First-principles data

At the HSE06 level, H-phase Ti2AlN shows a stiffness matrix element C33 of 319 GPa, a stiffness matrix element C44 of 141 GPa and a stiffness matrix element C66 of 143 GPa.
At the vdW-DF-cx level, bixbyite yttrium(III) oxide shows a stiffness matrix element C33 of 218 GPa, a stiffness matrix element C44 of 78.3 GPa and a stiffness matrix element C66 of 78.3 GPa. When it is measured, the C44 is 67 GPa (cubic, single crystal, 298 K).
At the SCAN level, zinc-blende ZnSe shows a stiffness matrix element C33 of 90.4 GPa, a stiffness matrix element C44 of 43.0 GPa and a stiffness matrix element C66 of 43.0 GPa. When ZnSe (F-43m) is measured, the C44 is 44.1 GPa (cubic ZnS structure).
According to r²SCAN0, CoSb3 [Im-3] has a stiffness matrix element C33 of 215 GPa, a stiffness matrix element C44 of 64.7 GPa and a stiffness matrix element C66 of 64.7 GPa.
At the r²SCAN+rVV10 level, iron(II) aluminate (FeAl2O4) [Fd-3m, no. 227] shows a stiffness matrix element C33 of 279 GPa, a stiffness matrix element C44 of 115 GPa and a stiffness matrix element C66 of 115 GPa. Measurements on FeAl2O4 (Fd-3m) find a C44 of 133.5 GPa (hercynite, spinel, single crystal, 298 K).
At the MS2 level, hexagonal rhenium diboride shows a stiffness matrix element C33 of 1079 GPa, a stiffness matrix element C44 of 278 GPa and a stiffness matrix element C66 of 256 GPa. As measured, ReB2 (P63/mmc) has a C33 of 1023 GPa (hexagonal ReB2 type, 295 K, resonant ultrasound spectroscopy), a C44 of 269 GPa (hexagonal ReB2 type, 295 K, resonant ultrasound spectroscopy) and a C66 of 241 GPa (hexagonal ReB2 type, 295 K, resonant ultrasound spectroscopy).
At the revTPSS level, CTGS (catangasite) shows a stiffness matrix element C33 of 218 GPa, a stiffness matrix element C44 of 27.1 GPa and a stiffness matrix element C66 of 37.0 GPa. Measurements on Ca3Ga3TaSi2O14 (P321) find a C33 of 225.1 GPa (impedance and pulse-echo), a C44 of 39.02 GPa (4.2 K, ultrasonic pulse-echo) and a C66 of 44.2 GPa (langasite type, single crystal, 298 K, resonance-antiresonance).
At the PBEsol level, fcc copper shows a stiffness matrix element C33 of 210 GPa, a stiffness matrix element C44 of 93.9 GPa and a stiffness matrix element C66 of 93.9 GPa. In the lab, it shows a C44 of 75.3 GPa (cubic, single crystal, 298 K, adiabatic) and a C66 of 75.2 GPa (single crystal).
At the PBE+D3 level, orthorhombic perovskite sodium manganese trifluoride shows a stiffness matrix element C33 of 90.0 GPa, a stiffness matrix element C44 of 21.0 GPa and a stiffness matrix element C66 of 25.4 GPa.
At the optB88-vdW level, niobium triselenide (NbSe3) [P21/m, no. 11] shows a stiffness matrix element C33 of 87.6 GPa, a stiffness matrix element C44 of 29.9 GPa and a stiffness matrix element C66 of 16.4 GPa.
According to OFR2, zinc-blende cadmium selenide [F-43m, no. 216] has a stiffness matrix element C33 of 63.5 GPa, a stiffness matrix element C44 of 21.5 GPa and a stiffness matrix element C66 of 21.5 GPa.
According to vdW-DF2, rhombohedral lanthanum aluminum oxide [R-3c, no. 167] has a stiffness matrix element C33 of 366 GPa, a stiffness matrix element C44 of 101 GPa and a stiffness matrix element C66 of 99.9 GPa. In experiments on it, the C33 is 411 GPa (Brillouin scattering and ultrasound), the C44 is 121 GPa (Brillouin scattering and ultrasound) and the C66 is 93 GPa (Brillouin scattering and ultrasound).